Calculated properties

## La2TiFeO6 (lanthanum titanium iron oxide) (No. 123)
LDA+U results
magnetization M: 0.41 μB/atom

## GaP (gallium phosphide)
PBEsol results
heat of formation: -0.41 eV per atom
observed: formation enthalpy -0.535 eV per atom (from red phosphorus, at 298 K, by solution calorimetry in liquid tin)

## AuGaSSe (No. 160)
PET-OMat-S (machine-learned potential) results
V/N: 19.3 Å³/atom

## ZnTlGaO4 (zinc thallium gallium oxide) (No. 160), -2% axial strain in the [11-20] direction
PBE results
V/N: 12.7 Å³/atom

## ordered W0.5Mo0.5S2 (No. 6), +0.5% isotropic strain within the (001) plane
GFN1-xTB (tight binding) results
remark: doubtful
electron band mass: 0.74 m_e

## 2H-SiC, (10-10) plane strained biaxially by +2.4%, remaining dimensions unchanged
PBEsol results
mean nearest-neighbour (NN) spacing: 1.901 angstrom
minimum first-shell distance around C: 1.901 angstrom
distance from C to its farthest first-shell neighbor: 1.939 angstrom

## Pb2ZnS2Te (I4mm)
PBEsol+SOC results
remark: doubtful: it includes the strain energy of another functional's geometry
heat of formation: -0.23 eV per atom

## CdZn4SSe4 (No. 44), [001], [100] shear strain component = +2.4%
Stillinger-Weber (force field) results
strain energy: 1.476 meV per atom
stress in shear: 0.870 GPa